rhombohedral B4C (R-3m), on the r2SCAN structure; CAM-B3LYP; computed minimum direct band gap: 5.52 eV; vs experiment: band gap 2.0 eV (icosahedral)
orthorhombic ScSI (Pmmn, no. 59); GGA-PBEsol; computed minimum direct band gap: 1.61 eV
full-Heusler Mn2VAl; r²SCAN; atomic volume: 13.9 Å3/atom
low-temperature argyrodite Ag8SnSe6; MS2 (remark: it relaxed far from the starting structure); a-axis lattice constant: 8.021 Å; unit-cell parameter b: 7.735 Å; unit-cell parameter c: 10.912 Å; vs experiment: a = 11.07 Å (β', 298 K, on the paper's own axes)
filled skutterudite PrFe4P12; PBE0; formation energy per atom: -0.43 eV atom⁻¹
α-PdSn2; PBE0; a-axis lattice constant: 6.546 Å; unit-cell parameter c: 24.266 Å; vs experiment: a = 6.49, c = 24.39 Å (low-temperature, tI48)
orthorhombic germanium monosulfide; rev-vdW-DF2; a-axis lattice constant: 10.566 Å; unit-cell parameter b: 3.680 Å; unit-cell parameter c: 4.305 Å; vs experiment: a = 10.481, b = 3.646, c = 4.299 Å (diffraction, on the paper's own axes)
triclinic Ba2B10O17 (P-1, no. 2); HSE (remark: it relaxed far from the starting structure); atomic volume: 10.9 Å3/atom; vs experiment: volume 10.64 Å³/atom (296 K, diffraction)
tetragonal zircon bismuth vanadate; HSEsol; stiffness matrix element C33: 314 GPa; stiffness matrix element C44: 40.0 GPa; stiffness matrix element C66: 10.5 GPa
rhombohedral LiSn2As2 (R-3m, no. 166); GGA-PBE; a-axis lattice constant: 4.044 Å; unit-cell parameter c: 25.561 Å
cubic SmRh2 (Fd-3m, no. 227); HSE; atomic volume: 17.8 Å3/atom; vs experiment: volume 17.86 Å³/atom (diffraction)
chalcopyrite silver indium telluride; r2SCAN+D4; computed minimum direct band gap: 0.58 eV; vs experiment: smallest direct gap 1.12 eV (300 K, absorption)